Formula  Space group  System  Method  Remark  Result  measured
ZrRuCo4  F-43m  -  DFT-PBEsol  -  net spin moment 1.06 μB per atom  -
cubic Au2CuSn  Fm-3m  pressurized to 6 GPa  LAK  -  average volume per atom 17.9 Å³ per atom  -
Na2UF8  I4/mmm  -  DFT-HSE06  -  calculated smallest direct gap 4.882 eV; directionally averaged hole effective mass (harmonic mean) 4.230 mₑ  -
monoclinic TaNb2MoC4  Cm  -  DFT-PBEsol  -  calculated VBM–CBM gap 0.00 eV  -
rhombohedral NaScS2  R-3m  +3% uniaxial deformation along [11-20]  optPBE-vdW  -  strain energy 5.413 meV/atom; uniaxial stress (tension positive) 2.941 GPa  -
FeCo5Ga6  Immm  -  SOGGA  -  density of states N(E) averaged over approximately E_F ± 0.4 eV 0.530 states/eV per atom  -
tetragonal K2ZrF4Br2  I4/mmm  -  DFT-r2SCAN  doubtful  average electron effective mass 4.69 mₑ  -
rhombohedral ZnAl4As4S  R3m  -  DFT (LDA)  -  directionally averaged hole effective mass (harmonic mean) 0.286 mₑ  -
monoclinic ThZrTiO6  Cm  +0.8% uniaxial deformation along [100]  DD-RSH-CAM+SOC  -  calculated VBM–CBM gap 6.37 eV  -
monoclinic KBrCl6  C2/m  -  DFT-HSE06  -  calculated VBM–CBM gap 3.12 eV  -
orthorhombic SnVF5  Immm  AFM, alternating (110) planes  DFT-HSE06  -  net spin moment 0.00 μB per atom  -
α-elemental nitrogen  Pa-3  -3.6% uniaxial deformation along [110]  TASK  -  average electron effective mass 2.21 mₑ  -
rhombohedral CaSn2Bi2  R-3m  (10-10) in-plane biaxial strain of -1%  PET-OMAD-S (machine-learned potential)  -  strain energy 1.151 meV/atom; mean in-plane normal stress in the tension-positive convention -0.576 GPa  -
hexagonal Mg7Zn  P-6m2  -0.5% uniaxial deformation along [1-100]  BEEF-vdW  -  strain energy 0.072 meV/atom; uniaxial stress (tension positive) -0.316 GPa  -
cubic Ca2ScBiO6  Fm-3m  -  AK13  -  average ε_∞ 4.136; isotropically averaged refractive index n(λ → ∞) 2.034; Δn (n_e − n_o) 0.000  -
orthorhombic VAu2  Cmcm  -  DFT-HSE06  doubtful: the cells may differ in a second way, such as a distortion that only some of them made, so their differences needn't come from the stated change  density of states N(E) averaged over approximately E_F ± 0.4 eV 0.317 states/eV per atom  -
β-krypton(II) fluoride  P42/mnm  pressurized to 2 GPa  rev-vdW-DF2  -  average volume per atom 18.2 Å³ per atom  -
YZn2Al  P63/mmc  -  MS-PBEl  -  ΔH_f -0.39 eV/atom  -
monoclinic OsS2Br12  C2/m  pressurized to 1.5 GPa  DFT-r2SCAN  -  max. atomic spin moment m_s 1.270 μB  -
cubic gadolinium orthogallate  Pm-3m  -  mBEEF  -  average volume per atom 11.1 Å³ per atom  -
tetragonal Sc4In3N7  I4/mmm  I4/mmm-ordered, unlike-pair fraction 57%  DFT-r2SCAN  -  directionally averaged hole effective mass (harmonic mean) 0.556 mₑ; energy difference ΔE with respect to the I4mm ordered configuration 16.29 meV/atom  -
Ag2ZnSiSSe3  Cm  -  DFT-PBEsol  -  Debye temperature from elastic constants 224.4 K  -
AgPtCuAl5  P4mm  +0.75% uniaxial strain along [001]  DFT-PBEsol  -  average volume per atom 15.0 Å³ per atom  -
tetragonal Mg5Ru4In  P4/mmm  -  PET-OMat-S (machine-learned potential)  -  elastic stiffness coefficient c44 54.55 GPa; Hill-averaged Poisson ratio 0.291  -
hexagonal NaNbS2  P-6m2  (0001) in-plane biaxial strain of -1%  DFT-r2SCAN  -  average volume per atom 17.7 Å³ per atom  unstrained NaNbS2 (P63/mmc): volume = 17.81 Å³/atom (diffraction)
orthorhombic Hf2SSeTe2  Pmm2  -  DFT-PBEsol  -  average volume per atom 27.4 Å³ per atom  -
trigonal Cd3Zn5S6Te2  P3m1  -  r²SCAN+rVV10+SOC  -  average volume per atom 23.6 Å³ per atom  -
hexagonal CsTiI3  P63/mmc  -  MACE-MPA-0 (machine-learned potential)  -  elastic stiffness coefficient c44 6.73 GPa; Hill-averaged Poisson ratio 0.303; aggregate compressional wave velocity V_P 2.293 km/s; S-wave velocity of the polycrystalline material 1.219 km/s; Debye temperature from elastic constants 117.3 K  -
orthorhombic Ba2IrCuGa4  Amm2  -  PET-MAD-S 1.6 (machine-learned potential)  -  shear modulus (VRH average) 27.80 GPa; VRH Young's modulus 71.93 GPa; Hill-averaged Poisson ratio 0.294; aggregate compressional wave velocity V_P 3.614 km/s; S-wave velocity of the polycrystalline material 1.953 km/s; Debye temperature from elastic constants 228.0 K  -
trigonal Bi5SbS4Te5  P3m1  (0001) in-plane biaxial strain of +1%  HSE06+D3  -  relative change in the (0001) interplanar spacing -1.021 %  -
orthorhombic VPSe  Immm  -  PET-OMat-S (machine-learned potential)  -  average volume per atom 15.3 Å³ per atom  -
cubic boron nitride  F-43m  +3.6% shear deformation between [110] and [001]  DFT (LDA)  -  calculated VBM–CBM gap 4.22 eV  unstrained BN (zincblende, F-43m): band gap = 6.4 eV (300 K)